Rb2LiMoF6 (No. 225) by HSE06 => largest spin moment on one atom 1.991 μB
TiTe (titanium monotelluride) (No. 62) by r2SCAN => density of states within about 0.4 eV of the Fermi level 0.688 states/eV per atom, highest zone-centre vibration of the computed cell 249.7 cm⁻¹
AgNCO (No. 11), uniaxial strain ε = -1.5% along [100] by PET-MAD-S 1.6+D3(BJ) (machine-learned potential) (remark: without LO-TO splitting) => highest zone-center phonon frequency 2216 cm-1; vs expt.: unstrained AgNCO (P21/m): highest zone-centre phonon 2152 cm⁻¹ (powder, FT-IR absorption)
KMgZnBO3Br2 (No. 146) by r2SCAN => highest zone-centre vibration of the computed cell 1267 cm⁻¹, energy of mixing from KZn2BO3Br2 and KMg2BO3Br2 in the R32 structure -1.542 meV/atom
wurtzite CdSe (P63mc) by WC => computed band gap 0.64 eV; vs expt.: band gap 1.8 eV (295 K)
ScInAl2N4 (No. 10) by LDA (remark: doubtful: it includes the strain energy of another functional's geometry) => formation energy -1.49 eV/atom
In3AlNP3 (No. 8) by MACE-MPA-0 (machine-learned potential) => volume 21.4 Å³/atom
Ca3Ga2As4 (No. 15), fixed Ca3Ga2P4 cell by r2SCAN0 => computed smallest direct gap 2.261 eV
alpha-calcium fluoride by HSE06 => computed band gap 9.44 eV; vs expt.: band gap 12.0 eV (approximate value)
RbCsZn2As2 (No. 164) by HSE06 => lattice constant a 7.401 Å, lattice constant b 4.273 Å, lattice constant c 11.42 Å, density 4.588 g/cm³, mean distance to the nearest neighbour 2.901 Å, mean distance from As to its 3 nearest neighbours 2.467 Å
Sc4InGeC2 (No. 187) by r2SCAN-L => volume 17.6 Å³/atom
Pb5S2Se2Te (No. 160), uniaxial strain ε = -2% along [0001] by r2SCAN (remark: without LO-TO splitting) => highest zone-center phonon frequency 221 cm-1